Calculated properties

Ce-Ni compound Ce₇Ni₃ (No. 186) / revPBE+D3 (remark: it relaxed far from the starting structure) / K_0: 58 GPa [lab value: bulk modulus = 24.6 GPa (at room temperature, by x-ray diffraction under pressure, on a powder)]
laurite (ruthenium(IV) sulfide) / HSE06 / cell volume per atom: 14.6 A^3/atom [lab value: volume = 14.72 Å³/atom (diffraction)]
LaRu₄P₁₂ (lanthanum ruthenium phosphide) (No. 204) / revPBE+D3 / elastic tensor component C33: 328 GPa / elastic tensor component C44: 110 GPa / elastic tensor component C66: 110 GPa
BaEr2ZnO5 (Pnma) / HSE06 / cell volume per atom: 13.5 A^3/atom [lab value: volume = 13.61 Å³/atom (diffraction)]